crystal  symmetry  observed  method  volume [Å³/atom]
CoAgF<sub>3</sub>  C2/m  -  r²SCAN+U  13.4
C<sub>9</sub>H<sub>20</sub>N<sub>2</sub>O<sub>4</sub>  P2<sub>1</sub>  -  r²SCAN+rVV10  7.8
Zn<sub>5</sub>Au<sub>2</sub>Mg  Immm  -  r2SCAN  17.0
VO(PO4)  P4/n  VO(PO4) (Pnma): volume 11.87 Å³/atom (diffraction)  r²SCAN+rVV10  10.9